Calculations on L11 NiCu (R-3m) with EAM (force field) yield a mean atomic volume of 11.3 Å³ per atom.
With PET-OMAD-S (machine-learned potential), we obtain for Zr3Al (Pm-3n) a mean atomic volume of 20.5 Å³ per atom. Measurements on Zr3Al (Pm-3m) find a volume of 21.18 Å³/atom (diffraction).
Calculations on SnCoPF (P4/mmm) with PBEsol yield a mean atomic volume of 16.6 Å³ per atom.
Calculations on Co2PtAl intermetallic (Pmmm) with WC yield a net spin moment of 0.59 Bohr magnetons per atom.
Calculations on L12 HfRh3 (at 10 gigapascals) with PBEsol yield a lattice constant a of 3.841 Å, a volumetric mass density of 14.28 g cm⁻³, a ⟨dNN⟩ of 2.716 Å, a shortest bond length from Rh to its first coordination sphere of 2.716 Å, a distance from Rh to its farthest first-shell neighbor of 2.716 Å and a (V − V0)/V0 of -3.625 %. Experiment gives HfRh3 (Cu3Au type, Pm-3m) at ambient pressure a = 3.912 Å.
Calculations on In2AlNSb2 (C2/m) with PBE yield a formation energy per atom of 0.16 eV/atom.
Calculations on AuCuSn2 (C2/m) (-1% uniaxial strain along [001]) with PBE yield a mean atomic volume of 21.5 Å³ per atom.
Calculations on Ta2Si3C4Ge (P3m1) with rSCAN yield an electronic DOS in a window of about ±0.2 eV centered on the Fermi energy of 0.434 states/eV per atom.
Calculations on the titanium platinum silicide TiPtSi (F-43m) (-0.8% isotropic strain within the (001) plane) with PW91 yield a strain-induced change in total energy of 1.533 meV per atom and an average in-plane stress (tensile positive) of -1.583 GPa.
With LDA (VWN), we obtain for MnFe2Co9 (P4/mmm) a net spin moment of 1.60 Bohr magnetons per atom.
Calculations on Pt3Cd3Ga2 intermetallic (Pmm2) with PBE yield a mean atomic volume of 18.7 Å³ per atom.
Calculations on the scandium aluminum nitride ScAlN2 (R-3m) (R-3m site ordering, fraction of unlike pairs = 38%) with rev-vdW-DF2 (remark: doubtful: it includes the strain energy of another functional's geometry) yield a formation energy per atom of -1.75 eV/atom.